crystal & space group & system & method & remark & result & experiment \\
\hline
calcium titanium oxide & R$\bar{3}$ & - & DFT-HSE06 & - & theoretical least direct gap 5.43 eV & CaTiO3 (orthorhombic perovskite, Pnma): smallest direct gap 3.5 eV (Gamma-Gamma, approximate) \\
AlCZr$_{2}$ MAX phase & - & compare: mixture & PBEsol against the same mixture & - & energy in PBEsol above the mixture of its competing phases 21 meV per atom & - \\
CTi$_{4}$ & R$\bar{3}$m & - & DFT-r2SCAN & - & energy of formation -0.4 eV per atom & - \\
NaBeF3 & R3 & - & r2SCAN+rVV10 & - & net moment 0.0 μB per atom & - \\
Au$_{2}$HgSiTe$_{4}$ & I$\bar{4}$2m & - & r2SCAN+rVV10 & - & energy of formation 0.0 eV per atom & - \\
CeRuSn & C2/m & - & anisotropic Eliashberg theory in PBEsol & - & superconducting temperature by anisotropic Eliashberg theory 0.0 K & - \\
OSiYb$_{3}$ & Pnma & - & r2SCAN+rVV10 & - & density 9.49 g/cm³; energy above competing phases -15 meV/atom; cohesive energy 4.57 eV/atom; states at Fermi level 0.39 per eV per atom & - \\
BNaPt & P$\bar{6}$m2 & - & DFT-r2SCAN & - & energy of formation -0.3 eV per atom & - \\
LiZr2N3 & Cmcm & - & DFT-r2SCAN & - & net moment 0.0 μB per atom & - \\
HfS$_{3}$Sn & Pnma & - & DFT-r2SCAN & - & net moment 0.0 μB per atom & - \\
B$_{2}$CaO$_{6}$Sn & R$\bar{3}$ & carriers: electrons & a thermal average over PBEsol's bands (fitted to HSE06's) & - & electrons' conductivity mass on HSE06's bands 0.709 mₑ & - \\
Cl$_{2}$Na$_{2}$PbS & I4/mmm & - & DFT-r2SCAN & - & volume 25 Å³ per atom & - \\
rhombohedral bismuth(III) selenide & R$\bar{3}$m & - & r2SCAN+rVV10 & without LO-TO splitting & top optical phonon 183 cm⁻¹ & highest zone-centre phonon 173 cm⁻¹ (Raman) \\
CrO$_{3}$Ti & Pna2$_{1}$ & - & r2SCAN+U & - & energy of formation -2.7 eV per atom & - \\
La2NICl2 & Ima2 & temperature: 300 & Boltzmann equation in PET-MAD, on a structure that the potential relaxed and DFT didn't & - & share of the lattice thermal conductivity that is tunnelling between modes at 300 K by the Boltzmann equation in a learned potential 21 %; share of the heat-carrying phonons' scattering that is by four-phonon collisions at 300 K by the Boltzmann equation in a learned potential 13 %; free path beyond which half of the heat is carried at 300 K by the Boltzmann equation in a learned potential 2.6 nm & - \\
thallium pyrovanadate & R$\bar{3}$m & - & r2SCAN+rVV10 & - & density 6.62 g/cm³; energy above competing phases 44 meV/atom; cohesive energy 4.86 eV/atom & Tl4V2O7 (phase not stated): density 8.21 g/cm³ (292 K) \\
Ga$_{2}$LiMg & P4/mmm & - & DFT (LDA) & - & energy of formation -0.2 eV per atom & - \\
SnTaO3F & Pc & - & r2SCAN+rVV10 & - & net moment 0.0 μB per atom & - \\
C$_{2}$N$_{2}$NbZr$_{3}$ & R$\bar{3}$m & - & r2SCAN, from the optical spectrum & - & plasma energy of the free electrons 6.21 eV & - \\
selenium diiodide & P4/mmm & - & r2SCAN+rVV10 & - & net moment 0.0 μB per atom & - \\
B$_{2}$SSe & R$\bar{3}$m & - & DFT-r2SCAN & - & theoretical band gap 2.5 eV & - \\
SrPdGa3 & Cmcm & - & DFT-r2SCAN & - & share of sunlight that a flat surface absorbs 38 %; plasmonic quality −ε1/ε2 at 633 nm 0.44; reflectance at 633 nm 64 %; transmittance of daylight through a film 10 nm thick 27 %; contrast of the reflectance between polarisations at 633 nm 8 points; mean ε2 of the transitions between bands from 800 to 2500 nm 42.1 & - \\
Lu2(CN2)Cl4 & C2/m & - & r2SCAN+D4 & - & volume 22 Å³ per atom & - \\
ThSnTe4 & Cmc21 & - & rev-vdW-DF2 & - & net moment 0.0 μB per atom & - \\